Simulation summary

formula & symmetry & system & method & remark & E$_{form}$ [eV/atom] & measured \\
\hline
Mg$_{4}$TeSe$_{3}$ & P$\bar{4}$3m, #215 & - & r2SCAN+D3(BJ) & doubtful: it includes the strain energy of another functional's geometry & -1.33 & - \\
Ni$_{2}$RhIrMo$_{12}$ & Fm$\bar{3}$, #202 & - & SevenNet-0 (machine-learned potential) & - & -0.13 & - \\
layered hexagonal scandium nitride & - & - & DFT-PBE & - & -1.83 & ScN (Fm-3m): formation enthalpy = -313.8 kJ/mol (298.15 K) \\
TiNiGe2 & Pmn21 & - & DFT (LDA) & doubtful: it includes the strain energy of another functional's geometry & -0.41 & - \\
Cs$_{4}$I$_{3}$Br & Im$\bar{3}$m, #229 & - & DFT-PBE & - & -1.68 & - \\
In2GaAs2Sb & Cm & - & DFT-r2SCAN & - & -0.32 & - \\
Pb$_{2}$Sb$_{3}$AsO$_{12}$ & P312, #149 & - & SevenNet-l3i5 (machine-learned potential) & - & -1.38 & - \\
arsenic triselenide & C2/m, #12 & 2D slab, 1 monolayer & PBE+rVV10L & doubtful: it includes the strain energy of another functional's geometry & -0.05 & - \\
HfZr5N8 & R-3m & - & DFT-PBEsol & doubtful & -1.69 & - \\
GeBiSbTe4 & C2/m & atomically thin sheet, 1 ML & r2SCAN+rVV10 & doubtful: it includes the strain energy of another functional's geometry & -0.11 & - \\
Bi$_{3}$SbTe$_{6}$ & Cm, #8 & 2D slab, 1 monolayer & PET-OMat-S (machine-learned potential) & doubtful: it includes the strain energy of another functional's geometry & -0.20 & - \\
Mg2Cd2Zn3HgTe8 & Cm & - & DFT-r2SCAN & - & -0.63 & - \\
GaAlS$_{3}$ & R3c, #161 & - & PET-OMAD-S (machine-learned potential) & - & -0.83 & - \\
gallium(III) sulfide & R$\bar{3}$c, #167 & - & DFT (LDA) & - & -0.70 & Ga2S3 (Cc): formation enthalpy = -516 kJ/mol (298 K, thermochemical tables) \\
AlKTe$_{2}$ & I4/mcm, #140 & - & PBE+D3 & doubtful: it includes the strain energy of another functional's geometry & -0.83 & - \\
θ-TaN & P-6m2 & - & DFT (LDA) & doubtful: it includes the strain energy of another functional's geometry & -1.55 & TaN (hexagonal): formation enthalpy = -251 kJ/mol (298 K) \\
NbTaY$_{2}$O$_{8}$ & C222, #21 & - & MACE-MPA-0+D3(BJ) (machine-learned potential) & - & -3.28 & - \\
LuYLa$_{2}$O$_{6}$ & Cm, #8 & - & DFT-PBE & - & -3.48 & - \\
SrLa & P-6m2 & - & SevenNet-0 (machine-learned potential) & - & 0.14 & - \\
SnSi4C3Ge2 & P3m1 & - & DFT-r2SCAN & - & 0.36 & - \\
Ga$_{4}$In$_{2}$P$_{2}$SbAs$_{3}$ & P1, #1 & - & DFT-r2SCAN & - & -0.39 & - \\
Cs3KCl4 & Im-3m & - & DFT (LDA) & - & -2.14 & - \\
Ge$_{7}$SnSi$_{2}$ & Imm2, #44 & - & r2SCAN+rVV10 & doubtful: it includes the strain energy of another functional's geometry & 0.04 & - \\
NbTa$_{2}$CN$_{2}$ & Amm2, #38 & - & MACE-MPA-0 (machine-learned potential) & - & -0.74 & - \\
hexagonal WC & P-6m2 & - & SevenNet-l3i5 (machine-learned potential) & - & -0.21 & formation enthalpy = -9.67 kcal/mol, or -0.21 eV/atom (α, 298.15 K) \\
TiHfPbSrO$_{6}$ & Pmmm, #47 & - & DFT-PBEsol & - & -2.94 & - \\
beta-Sn-type indium antimonide & - & - & PET-OMat-S (machine-learned potential) & - & -0.01 & InSb (cubic, F-43m): formation enthalpy = -30.5 kJ/mol (298 K) \\
MgZnGeSiN4 & P1 & - & PET-MAD-S 1.6+D3(BJ) (machine-learned potential) & - & -0.93 & - \\
Sn$_{4}$Pt & Ccce, #68 & - & DFT-PBE & doubtful: it includes the strain energy of another functional's geometry & -0.27 & - \\
NbTaLi$_{2}$O$_{6}$ & R3, #146 & - & SCAN & doubtful: it includes the strain energy of another functional's geometry & -2.94 & - \\
CuMn$_{4}$ & R$\bar{3}$m, #166 & - & DFT-r2SCAN & doubtful: it includes the strain energy of another functional's geometry & 0.51 & - \\
RhAl3 & P4/mmm & - & MACE-MPA-0 (machine-learned potential) & - & -0.49 & - \\